beta-lithium aluminide in #227, P = 2.5 GPa by PBEsol -> volume per atom 15.2 Å3/atom
TiTaW2Co12 in #38, biaxial ε∥ = -0.75%, (001) plane by PBEsol -> volume per atom 11.1 Å3/atom
In2AlSb2As in #156 by SevenNet-0 (machine-learned potential) -> B0 42 GPa
MoNi3Ge2Si2 in Pm by TPSS -> electronic DOS in a window of about ±0.2 eV centered on the Fermi energy 0.515 states/eV per atom
Li2VCoS4 in #12 by PBEsol -> formation enthalpy -0.96 eV/atom
LaYAl2O6 in #155, biaxial ε∥ = +1.5%, (10-10) plane by PBE0@PBE (remark: doubtful: the cells may differ in a second way, such as a distortion that only some of them made, so their differences needn't come from the stated change) -> calculated direct gap Eg,dir 6.914 eV
CoNiAl2 in P4/mmm by PBE -> electronic DOS in a window of about ±0.2 eV centered on the Fermi energy 0.456 states/eV per atom, ⟨vF⟩ 4.767 10⁵ m/s, spin polarization near EF 18.22 %, largest local spin magnetic moment μ_spin 0.535 μ_B
Cu2InAlO4 in P-6m2, +2% uniaxial strain along [0001], other dimensions held by PBEsol -> mean NN distance 1.920 Å, minimum first-shell distance around Cu 1.864 Å, longest Cu–neighbour distance in the first coordination sphere 1.875 Å
SnSb2Te4 in #119 by PBE -> volume per atom 35.0 Å3/atom; vs measured: SnSb2Te4 (R-3m): volume = 31.94 Å³/atom (diffraction)
Cd5SeTe4 in R3m, -3.6% biaxial strain in the (0001) plane by optB88-vdW (remark: doubtful: the gap is so narrow that the bands may be inverted) -> hole eff. mass (directional harmonic avg.) 0.117 m0
Sc2ReO5 in #85, cell parameters taken from Y2ReO5 by PBE (remark: doubtful) -> average electron effective mass 1.52 m0
Mn3Zn2In in P4/mmm by PBE -> volume per atom 14.9 Å3/atom
ZnSn2GeO4 in #8 by rev-vdW-DF2 -> volume per atom 15.2 Å3/atom
VO2 (vanadium dioxide) in #225, P = 6 GPa by PBEsol -> volume per atom 8.5 Å3/atom; vs measured: VO2 (P21/c) at ambient pressure: volume = 9.84 Å³/atom (diffraction)
ordered ZrS0.25Se1.75, two-dimensional crystal, biaxial in-plane strain ε = +1.5% by HSE06@PBE -> calculated direct gap Eg,dir 1.659 eV
Mg6S5Se in #156 by WC -> calculated direct gap Eg,dir 2.634 eV